Calculated properties

Compound	Symmetry	Case	Functional	Remark	Bulk modulus B0 [GPa]	lab value
ordered Mo0.5W0.5	Pm-3m	fixed NbW cell	PET-OMat-S (machine-learned potential)	-	207	-
W	Im-3m	-	AM05	-	335	bulk modulus 308 GPa (bcc, earlier compression experiment)
fcc gold	-	-	revPBE	-	127	bulk modulus 165 GPa (typical value)
Cu2GaO4Y	P-3m1	fixed ScCu2GaO4 cell	DFT (PBEsol)	-	197	-
Ga2N3Sc	P63mc	-	PET-OMat-S (machine-learned potential)	-	149	-
tungsten dioxide	R3m	-	PBE+D3(BJ)	-	110	-
Co7Ge3Si3Ti4	R3m	-	PET-OMat-S (machine-learned potential)	-	177	-
boron phosphide	R3m	-	DFT-LDA	-	70	BP (F-43m): bulk modulus 169 GPa
AgB2C2Li	P-3m1	-	SevenNet-l3i5 (machine-learned potential)	doubtful: it relaxed to a cell whose proportions differ from the given one's by over 8%	145	-
L12 Pt3Pb	Pm-3m	-	EAM (force field)	-	113	-
WN	P63/mmc	-	DFT (PBEsol)	-	409	WN (P-6m2): bulk modulus 342 GPa (powder, hydrostatic volume compression)
AlGaInP3	P3m1	fixed InGaAlAs3 cell	DFT (PBEsol)	-	45	-
AsAuClGa	I212121	-	MACE-MPA-0 (machine-learned potential)	-	23	-
AgAuGa4	Pmn21	-	PET-OMAD-S (machine-learned potential)	doubtful: it relaxed to a cell whose proportions differ from the given one's by over 8%	75	-
MoNa2O6Si	R-3	-	PET-OMAD-S (machine-learned potential)	-	183	-
TaMo	Pm-3m	-	DFT (PBE)	-	231	-
TiNbAl6	Cmmm	-	DFT (PBE)	-	116	-
CdHgSeTe	R3m	-	SevenNet-l3i5+D3(BJ) (machine-learned potential)	-	41	-
InO3Ti	Pm-3m	-	MACE-MPA-0 (machine-learned potential)	-	215	-
AlAsGdMn2	I4mm	-	SevenNet-0 (machine-learned potential)	-	88	-
CaHf2O6Sr	Pmm2	-	MACE-MPA-0 (machine-learned potential)	-	138	-
ZrHfSiN	R3m	-	PET-MAD-S 1.6 (machine-learned potential)	-	163	-
Fe2Co3Ni3	R-3m	-	EAM (force field)	-	152	-
AlCo2Ni	Pmmm	-	PET-OMat-S (machine-learned potential)	-	169	-